Calculated properties

| compound | space group | theory | remark | result | experimental value |
|---|---|---|---|---|---|
| Nb4Pd3PtGe4 (niobium palladium platinum germanide) | Pm, monoclinic | PET-OMat-S (machine-learned potential) | - | shear modulus (Hill average) 67.82 GPa; Young's modulus (Hill average) 180.9 GPa; highest zone-centre vibration of the computed cell 260.1 cm⁻¹; energy of mixing from NbPtGe and NbPdGe in the Pnma structure -1.761 meV/atom; Poisson's ratio (Hill average) 0.334; longitudinal speed of sound in a polycrystal 5.197 km/s | - |
| Ag2Al2SO3 | C2 | MACE-MPA-0 (machine-learned potential) | - | shear modulus (Hill average) 25.09 GPa; Young's modulus (Hill average) 67.66 GPa; highest zone-centre vibration of the computed cell 820.8 cm⁻¹; Poisson's ratio (Hill average) 0.348; longitudinal speed of sound in a polycrystal 4.717 km/s; transverse speed of sound in a polycrystal 2.276 km/s | - |
| Cs2KCr3Te6 (cesium potassium chromium telluride) | C2/m, monoclinic | PBEsol | - | shear modulus (Hill average) 20.94 GPa; Young's modulus (Hill average) 52.80 GPa; largest spin moment on one atom 3.076 μB; energy of mixing from CsCrTe2 and KCrTe2 in the R-3m structure 6.902 meV/atom; Poisson's ratio (Hill average) 0.261; longitudinal speed of sound in a polycrystal 3.399 km/s | - |
| W-Mo compound W7Mo5 | C2/m, monoclinic | EAM (force field) | - | shear modulus (Hill average) 142.2 GPa; Young's modulus (Hill average) 366.9 GPa; Poisson's ratio (Hill average) 0.290; longitudinal speed of sound in a polycrystal 5.585 km/s; transverse speed of sound in a polycrystal 3.037 km/s; elastic Debye temperature 401.5 K | - |
| BeSiAs2 | Pmn21, orthorhombic | PBEsol | - | shear modulus (Hill average) 55.38 GPa; Young's modulus (Hill average) 134.8 GPa; highest zone-centre vibration of the computed cell 563.0 cm⁻¹; Poisson's ratio (Hill average) 0.217; longitudinal speed of sound in a polycrystal 6.106 km/s; transverse speed of sound in a polycrystal 3.672 km/s | - |
| Ti4Ru5Ge (titanium ruthenium germanide) | P4/mmm, tetragonal | PBEsol | - | shear modulus (Hill average) 113.2 GPa; Young's modulus (Hill average) 293.0 GPa; elastic constant C11 439.5 GPa; elastic constant C12 132.8 GPa; elastic constant C13 135.3 GPa; elastic constant C33 445.9 GPa | - |
| Ba-Mg-Cd compound Ba4Mg3Cd | Im-3m, cubic | PET-OMat-S (machine-learned potential) | - | shear modulus (Hill average) 10.47 GPa; Young's modulus (Hill average) 25.47 GPa; highest zone-centre vibration of the computed cell 147.8 cm⁻¹; energy of mixing from BaMg and BaCd in the Pmma structure 5.641 meV/atom; Poisson's ratio (Hill average) 0.217; longitudinal speed of sound in a polycrystal 2.796 km/s | - |
| Hf2FePtSb2 | I-42d | HSE06 | - | shear modulus (Hill average) 80.75 GPa; Young's modulus (Hill average) 207.1 GPa; elastic constant C11 267.6 GPa; elastic constant C12 107.7 GPa; elastic constant C13 100.4 GPa; elastic constant C33 273.7 GPa | - |
| SrCuGaN (strontium copper gallium nitride) | P4/nmm, tetragonal | PBEsol | - | shear modulus (Hill average) 33.74 GPa; Young's modulus (Hill average) 89.34 GPa; elastic constant C11 114.0 GPa; elastic constant C12 61.64 GPa; elastic constant C13 66.69 GPa; elastic constant C33 151.5 GPa | - |
| BaBrI | P-62m, hexagonal | PET-OMat-S+D3(BJ) (machine-learned potential) | - | shear modulus (Hill average) 13.56 GPa; Young's modulus (Hill average) 34.99 GPa; elastic constant C11 44.43 GPa; elastic constant C12 18.26 GPa; elastic constant C13 21.16 GPa; elastic constant C33 39.40 GPa | - |
| radium telluride (RaTe) | Fm-3m, cubic | PBEsol | - | shear modulus (Hill average) 16.07 GPa; Young's modulus (Hill average) 40.93 GPa; elastic constant C11 73.30 GPa; elastic constant C12 8.55 GPa; elastic constant C44 9.64 GPa; Poisson's ratio (Hill average) 0.274 | - |
| RbKMgH4 (rubidium potassium magnesium hydride) | I4mm, tetragonal | PET-MAD-S 1.6 (machine-learned potential) | - | shear modulus (Hill average) 19.36 GPa; Young's modulus (Hill average) 44.99 GPa; elastic constant C11 50.04 GPa; elastic constant C12 11.70 GPa; elastic constant C13 8.96 GPa; elastic constant C33 41.54 GPa | - |
| Na3LiMn2Br4Cl4 | Pm, monoclinic | HSE06 | - | shear modulus (Hill average) 9.17 GPa; Young's modulus (Hill average) 23.17 GPa; largest spin moment on one atom 4.634 μB; energy of mixing from Li2MnBr2Cl2 and Na2MnBr2Cl2 in the Pmm2 structure 3.163 meV/atom; Poisson's ratio (Hill average) 0.264; longitudinal speed of sound in a polycrystal 3.110 km/s | - |
| MgFeRhPt | F-43m | PET-OMat-S (machine-learned potential) | - | shear modulus (Hill average) 60.01 GPa; Young's modulus (Hill average) 159.2 GPa; elastic constant C11 193.3 GPa; elastic constant C12 133.2 GPa; elastic constant C44 94.99 GPa; Poisson's ratio (Hill average) 0.327 | - |
| barium zirconate (BaZrO3) | I4/mcm, tetragonal | PBEsol | doubtful: two programs disagree under PBEsol | shear modulus (Hill average) 78.66 GPa; Young's modulus (Hill average) 202.2 GPa; elastic constant C44 54.27 GPa; Poisson's ratio (Hill average) 0.285; longitudinal speed of sound in a polycrystal 6.448 km/s; transverse speed of sound in a polycrystal 3.535 km/s | BaZrO3 (Pm-3m): shear modulus 97.2 GPa (polycrystal, 96% dense, 298 K), Young's modulus 243 GPa, Poisson's ratio 0.31 |
| La2Ni2Zn | C2/m | MACE-MPA-0 (machine-learned potential) | - | shear modulus (Hill average) 16.69 GPa; Young's modulus (Hill average) 46.09 GPa; Poisson's ratio (Hill average) 0.381; longitudinal speed of sound in a polycrystal 3.420 km/s; transverse speed of sound in a polycrystal 1.502 km/s; elastic Debye temperature 183.9 K | - |
| BeHg4Se5 (beryllium mercury selenide) | I-4, tetragonal | PBEsol | - | shear modulus (Hill average) 18.64 GPa; Young's modulus (Hill average) 50.31 GPa; elastic constant C11 74.77 GPa; elastic constant C12 42.26 GPa; elastic constant C13 48.66 GPa | - |
| PbSnSTe | P21/m, monoclinic | PET-OMAD-S (machine-learned potential) | - | shear modulus (Hill average) 24.23 GPa; Young's modulus (Hill average) 61.81 GPa; Poisson's ratio (Hill average) 0.275; longitudinal speed of sound in a polycrystal 3.313 km/s; transverse speed of sound in a polycrystal 1.844 km/s; elastic Debye temperature 200.7 K | - |
| Cu2ZnAlGa | Fmm2 | SevenNet-l3i5 (machine-learned potential) | - | shear modulus (Hill average) 23.41 GPa; Young's modulus (Hill average) 64.99 GPa; highest zone-centre vibration of the computed cell 319.2 cm⁻¹; energy of mixing from Cu2ZnAl2 and Cu2ZnGa2 in the Pmmn structure -0.598 meV/atom; Poisson's ratio (Hill average) 0.388; longitudinal speed of sound in a polycrystal 4.459 km/s | - |
| Na4Al3GaP4H4 | Cm, monoclinic | PET-MAD-S 1.6+D3(BJ) (machine-learned potential) | - | shear modulus (Hill average) 31.64 GPa; Young's modulus (Hill average) 76.46 GPa; highest zone-centre vibration of the computed cell 1662 cm⁻¹; energy of mixing from NaAlPH and NaGaPH in the P63mc structure 0.809 meV/atom; Poisson's ratio (Hill average) 0.208; longitudinal speed of sound in a polycrystal 6.133 km/s | - |
| AgHg2GaSe4 (silver mercury gallium selenide) | I-42m, tetragonal | PBEsol | - | shear modulus (Hill average) 16.29 GPa; Young's modulus (Hill average) 44.52 GPa; elastic constant C11 69.40 GPa; elastic constant C12 49.67 GPa; elastic constant C13 49.15 GPa; elastic constant C33 65.96 GPa | - |
| MgNb2C | Cm | HSE06 | - | shear modulus (Hill average) 74.45 GPa; Young's modulus (Hill average) 189.2 GPa; Poisson's ratio (Hill average) 0.271; longitudinal speed of sound in a polycrystal 6.372 km/s; transverse speed of sound in a polycrystal 3.572 km/s; elastic Debye temperature 471.6 K | - |
| Hf-Ga-Bi compound Hf6GaBi2 | P-62m, hexagonal | PET-OMAD-S (machine-learned potential) | - | shear modulus (Hill average) 44.93 GPa; Young's modulus (Hill average) 118.5 GPa; elastic constant C11 169.5 GPa; elastic constant C12 80.72 GPa; elastic constant C13 90.81 GPa; elastic constant C33 124.9 GPa | - |
| Li2PdI6 (lithium palladium iodide) | P-31m, trigonal | PET-OMAD-S+D3(BJ) (machine-learned potential) | - | shear modulus (Hill average) 9.11 GPa; Young's modulus (Hill average) 23.85 GPa; elastic constant C11 38.90 GPa; elastic constant C12 13.69 GPa; elastic constant C13 11.79 GPa; elastic constant C33 35.04 GPa | - |
| Sc-Ni-Zn compound Sc6NiZn5 | Cmmm, orthorhombic | PET-OMat-S (machine-learned potential) | - | shear modulus (Hill average) 40.28 GPa; Young's modulus (Hill average) 103.0 GPa; Poisson's ratio (Hill average) 0.279; longitudinal speed of sound in a polycrystal 5.143 km/s; transverse speed of sound in a polycrystal 2.849 km/s; elastic Debye temperature 358.7 K | - |
| Mo-Co compound MoCo8 | I4/mmm, tetragonal | r²SCAN | doubtful | shear modulus (Hill average) 94.74 GPa; Young's modulus (Hill average) 244.9 GPa; elastic constant C11 363.1 GPa; elastic constant C12 66.15 GPa; elastic constant C13 162.4 GPa; elastic constant C33 260.8 GPa | - |
| Cs2RbI3Br6 | C2/m, monoclinic | PET-OMat-S (machine-learned potential) | - | shear modulus (Hill average) 3.10 GPa; Young's modulus (Hill average) 8.10 GPa; highest zone-centre vibration of the computed cell 169.2 cm⁻¹; energy of mixing from CsIBr2 and RbIBr2 in the R-3m structure 0.451 meV/atom; Poisson's ratio (Hill average) 0.307; longitudinal speed of sound in a polycrystal 1.693 km/s | - |
| Au-Cu compound Au2Cu13 | P-1, triclinic | PET-OMAD-S (machine-learned potential) | - | shear modulus (Hill average) 43.42 GPa; Young's modulus (Hill average) 119.0 GPa; Poisson's ratio (Hill average) 0.371; longitudinal speed of sound in a polycrystal 4.367 km/s; transverse speed of sound in a polycrystal 1.978 km/s; elastic Debye temperature 288.6 K | - |
| Mg2Zn4S5Se | P1, triclinic | MACE-MPA-0 (machine-learned potential) | - | shear modulus (Hill average) 25.96 GPa; Young's modulus (Hill average) 68.40 GPa; highest zone-centre vibration of the computed cell 328.7 cm⁻¹; energy of mixing from Zn6S5Se and Mg6S5Se in the R3 structure 3.221 meV/atom; Poisson's ratio (Hill average) 0.318; longitudinal speed of sound in a polycrystal 5.272 km/s | - |
| Ta-Rh-Ni-Zn compound TaRhNiZn | I-4m2, tetragonal | PET-OMat-S (machine-learned potential) | - | shear modulus (Hill average) 65.10 GPa; Young's modulus (Hill average) 176.1 GPa; elastic constant C11 232.9 GPa; elastic constant C12 193.0 GPa; elastic constant C13 159.9 GPa; elastic constant C33 299.9 GPa | - |
| AgInSn | P2/m | PBEsol | - | shear modulus (Hill average) 16.43 GPa; Young's modulus (Hill average) 45.28 GPa; Poisson's ratio (Hill average) 0.378; longitudinal speed of sound in a polycrystal 3.156 km/s; transverse speed of sound in a polycrystal 1.397 km/s; elastic Debye temperature 166.4 K | - |
| Sr-La-Ag-In compound SrLaAgIn | F-43m, cubic | SevenNet-l3i5 (machine-learned potential) | - | shear modulus (Hill average) 15.03 GPa; Young's modulus (Hill average) 40.06 GPa; elastic constant C11 56.41 GPa; elastic constant C12 31.67 GPa; elastic constant C44 17.12 GPa; Poisson's ratio (Hill average) 0.333 | - |